DFT results

Measurements on unstrained BaZrS3 (Pnma) find a band gap of 1.92 eV (single crystal, 295 K, band-to-band photoluminescence).
Q: What does GGA-PBEsol give for perovskite barium zirconium trisulfide (+3% biaxial strain in the (100) plane)?
A: The computed band gap is 0.7 eV.

Q: What does GGA-PBE give for ZnFeO2 in P4/mmm, #123?
A: The formation energy is -0.9 eV per atom.

Task: estimate the GGA-PBEsol result for Nb7Co6 μ phase (+2% biaxial strain in the (0001) plane, other dimensions held).
Answer: mean nearest-neighbour distance 2.542 angstrom, shortest Nb nearest-neighbour distance 2.509 angstrom and distance from niobium to the furthest atom in its first coordination sphere 3.176 angstrom

Q: What does PET-OMat-S (machine-learned potential) give for TaNbCN in Pmm2, #25 (-1.2% biaxial strain in the (010) plane)?
A: The strain energy Es is 7.197 meV/atom and the mean in-plane stress σ∥ (positive = tensile) is -8.634 GPa.

Task: estimate the SevenNet-l3i5 (machine-learned potential) result for PdNiSi2 in Pmn21, #31 (+0.5% biaxial strain in the (100) plane).
Answer: strain energy Es 0.185 meV/atom and mean in-plane stress σ∥ (positive = tensile) 0.432 GPa

Task: estimate the WC result for gallium(III) antimonide in Immm, #71.
Answer: DOS within ~0.2 eV of EF 0.411 states/eV per atom and ⟨vF⟩ 12.03 10⁵ m/s

Task: estimate the GGA-PBE result for Mg2CdSnO4 in P4mm, #99 (remark: doubtful: the gap is so narrow that the bands may be crossed or inverted).
Answer: computed smallest direct gap 0.932 eV

Q: What does GGA-PBE give for antiperovskite ZnCo3C?
A: The average volume per atom is 10 Å^3/atom.

Experiment gives BaTiO3 (tetragonal perovskite, P4mm) an electronic permittivity of 5.3 (single crystal, ellipsometry).
Task: estimate the GGA-PBEsol result for cubic perovskite barium titanium oxide.
Answer: softest optical mode frequency at q = 0 (negative if unstable) -197.9 cm⁻¹ and average ε∞ 6.768

Task: estimate the GGA-PBEsol result for BaFe2S3 in Cmcm, #63 (+3% shear strain between [100] and [001]).
Answer: mean nearest-neighbour distance 2.297 angstrom, shortest Ba nearest-neighbour distance 3.137 angstrom and distance from barium to the furthest atom in its first coordination sphere 3.833 angstrom

Task: estimate the AM05 result for LaY2ScO6 in R3, #146.
Answer: computed smallest direct gap 4.443 eV

Task: estimate the GGA-PBEsol result for Ga5P2As2Sb in Cm, #8 (-1.5% biaxial strain in the (001) plane).
Answer: unit-cell edge length a 13.07 angstrom, lattice parameter b 3.942 angstrom, lattice parameter c 9.805 angstrom, density 5.106 g/cm3, mean nearest-neighbour distance 2.386 angstrom and shortest As nearest-neighbour distance 2.432 angstrom

Task: estimate the GGA-PBE result for Sr2TiNbO6 in P4/mmm, #123.
Answer: average volume per atom 13 Å^3/atom

Task: estimate the GGA-PBE result for a two-dimensional crystal of NbReS4.
Answer: E_vac − E_VBM 5.7 eV

Task: estimate the DFT-LDA result for RuCoNi2Si8 in P2/m, #10 (-3% biaxial strain in the (001) plane).
Answer: DOS within ~0.4 eV of EF 0.262 states/eV per atom and mean in-plane stress σ∥ (positive = tensile) -9.496 GPa

Q: What does GGA-PBEsol give for YCo5 in P6/mmm, #191 (-1.5% biaxial strain in the (0001) plane)?
A: The strain perpendicular to the (0001) plane is 1.174 %.

Q: What does GGA-PBEsol give for Ba2In2MnO6 in I4/mmm, #139?
A: The density is 6.503 g/cm3, the mean nearest-neighbour distance is 2.138 angstrom, the unit-cell edge length a is 3.795 angstrom, the lattice parameter c is 23.23 angstrom and the ⟨d⟩ from the In site to its 2 NNs is 2.059 angstrom.

Q: What does GGA-PBEsol give for hafnium zirconate in P-4m2, #115 (+4.5% shear strain between [001] and [110])?
A: The softest optical mode frequency at q = 0 (negative if unstable) is 104.3 cm⁻¹.

Task: estimate the GLLB-SC result for Hf2ZrS5Se in P3m1 (-1.5% biaxial strain in the (0001) plane).
Answer: computed band gap 1.0 eV

Q: What does r²SCAN give for Si6GeC5 in P31m, #157 (+1.5% uniaxial strain along [11-20])?
A: The avg. transverse strain εT is -0.201 %.

When HfTiO4 (orthorhombic alpha-PbO2 type, disordered, Pbcn) is measured, the formation enthalpy is -2034 kJ/mol (powder, 298 K, oxide-melt solution calorimetry with tabulated oxide enthalpies).
Q: What does PBE+D3(BJ) give for hafnium titanate in P-3m1, #164?
A: The formation energy is -3.0 eV per atom.

Task: estimate the DFT-LDA result for BiSbSe2Te in R3m, #160.
Answer: elastic constant C33 60.74 GPa, elastic constant C44 39.61 GPa and Poisson's ratio (Voigt–Reuss–Hill average) 0.247

Q: What does SevenNet-l3i5 (machine-learned potential) give for Al7P3As4 in C2 (+1% biaxial strain in the (001) plane)?
A: The strain energy Es is 1.669 meV/atom and the mean in-plane stress σ∥ (positive = tensile) is 1.199 GPa.

Q: What does LAK give for GeSi3C4 in Pmm2, #25 (-2% biaxial strain in the (001) plane)?
A: The DOS within ~0.2 eV of EF is 0.179 states/eV per atom.